Computed values

RbScC₂S₄O₂ (P1̄); mBEEF (remark: doubtful: it includes the strain energy of another functional's geometry); formation energy: -1.2 eV per atom
calcium copper arsenide CaCu₂As₂ (I4/mmm); SCAN (remark: doubtful: it includes the strain energy of another functional's geometry); formation energy: -0.6 eV per atom
intermetallic Fe₆Co₄MnNi (C2/m); DFT-PBEsol; formation energy: 0.0 eV per atom
cesium tin mercury chloride Cs₂SnHgCl₆ (R3̄); DFT-PBEsol; formation energy: -1.4 eV per atom
intermetallic Mo₂IrNi (Pmmm); RPA@r²SCAN; formation energy: -0.1 eV per atom
barium platinum silicide BaPt₃Si₂ (P6/mmm); PET-OMat-S (machine-learned potential); formation energy: -0.8 eV per atom
In₆N₂P₃As (P3m1); DFT-r2SCAN; formation energy: -0.1 eV per atom
Hf2SnPtSe8 (P3m1); DFT (LDA) (remark: doubtful: it includes the strain energy of another functional's geometry); formation energy: -0.8 eV per atom
LuZnAl (Imma); r²SCAN+SOC; formation energy: -0.5 eV per atom
copper zirconium arsenide Cu₂ZrAs₂ (P3̄m1); DFT (LDA); formation energy: -0.5 eV per atom
intermetallic CoInSn₄ (P4/mmm); LAK; formation energy: 0.3 eV per atom
Pb₂ZnSSe₂ (P3̄m1); DFT-PBEsol; formation energy: -0.5 eV per atom
lanthanum gold sulfide LaAuS₃ (P2₁/m); SevenNet-l3i5+D3(BJ) (machine-learned potential); formation energy: -1.2 eV per atom
intermetallic Ni₂CuAl (P4/mmm); DFT-r2SCAN; formation energy: -0.4 eV per atom [measured: Ni2CuAl (alloy, Pm-3m): formation enthalpy = -155.6 kJ/mol, or -0.4032 eV/atom (high-temperature direct reaction calorimetry)]
SrMgAu2Si2 (P-3m1); TM; formation energy: -0.5 eV per atom
ordered AlAs₀.₂₅Sb₀.₇₅ (I4̄2m); DFT (LDA); formation energy: -0.3 eV per atom